Simulation summary

Q: What does PBE give for AgGa2S4 (space group No. 139)?
A: The formation enthalpy is 0.10 eV atom⁻¹.

Q: What does PET-OMat-S (machine-learned potential) give for Hf2TaTiN4 (space group No. 65)?
A: The formation enthalpy is -1.58 eV atom⁻¹.

Q: What does PBEsol give for TaVSe5 (space group No. 107)?
A: The formation enthalpy is -0.17 eV atom⁻¹.

Task: estimate the PBE result for ZrSiC2 (space group No. 160).
Answer: formation enthalpy 0.00 eV atom⁻¹

Task: estimate the r2SCAN+SOC result for CaZnAsI (space group No. 160) (remark: doubtful: it includes the strain energy of another functional's geometry).
Answer: formation enthalpy -1.12 eV atom⁻¹

Task: estimate the PBE result for Li2BaMgP2O8 (space group P-3).
Answer: formation enthalpy -2.64 eV atom⁻¹

Q: What does PBEsol give for hexagonal GeSb4Te7 (remark: doubtful: it includes the strain energy of another functional's geometry)?
A: The formation enthalpy is -0.11 eV atom⁻¹.
Experiment gives it a formation enthalpy of -135.32 kJ/mol (layered tetradymite-like, 298 K, silver-saturated, extrapolated from 455-505 K, EMF of galvanic cells).

Q: What does LDA give for In6P5As (space group No. 21)?
A: The formation enthalpy is -0.22 eV atom⁻¹.

Q: What does PBEsol give for Hf3NbO8 (space group Amm2)?
A: The formation enthalpy is -3.33 eV atom⁻¹.

Q: What does PBE give for K2Pb2Si2O7 (space group No. 147)?
A: The formation enthalpy is -2.14 eV atom⁻¹.

Task: estimate the PBE+D2 result for quartz (SiO2) (space group No. 154) (remark: doubtful: it includes the strain energy of another functional's geometry).
Answer: formation enthalpy -2.82 eV atom⁻¹
Measurements on it find a formation enthalpy of -910.9 kJ/mol, or -3.147 eV/atom (298 K, Kubaschewski thermochemical tables).

Q: What does PBEsol+D3(BJ) give for Mg2Cl3Br (space group P-6m2)?
A: The formation enthalpy is -1.73 eV atom⁻¹.